## Ni4B6O15 [R3, rhombohedral]
PBE+U results
formation energy: -2.05 eV atom⁻¹

## CdZnH2F2 [Cmmm]
PBE+D3(BJ) results
formation energy: -0.91 eV atom⁻¹

## AgBiPCl [Pmn2_1, orthorhombic]
r²SCAN results
remark: doubtful: it includes the strain energy of another functional's geometry
formation energy: -0.29 eV atom⁻¹

## GeSe [F-43m]
MACE-MPA-0 (machine-learned potential) results
remark: doubtful: it includes the strain energy of another functional's geometry
formation energy: -0.01 eV atom⁻¹
observed: GeSe (Pnma): formation enthalpy -50.3 kJ/mol (298.15 K, fluorine combustion calorimetry)

## GaAl2BSb4 [P3m1]
GGA-PBEsol results
formation energy: 0.15 eV atom⁻¹

## iron platinum (FePt) [Pm-3m, cubic]
GGA-PBEsol results
remark: not the ground state
formation energy: -0.01 eV atom⁻¹
observed: FePt (P4/mmm): formation enthalpy -45.9 kJ/mol (give or take 0.02)

## Ca4SbAs [I4mm]
r2SCAN+rVV10 results
remark: doubtful: it includes the strain energy of another functional's geometry
formation energy: -1.07 eV atom⁻¹

## LaAlSi (lanthanum aluminum silicide) [I4_1md, tetragonal]
GGA-PBEsol results
remark: doubtful: it includes the strain energy of another functional's geometry
formation energy: -0.70 eV atom⁻¹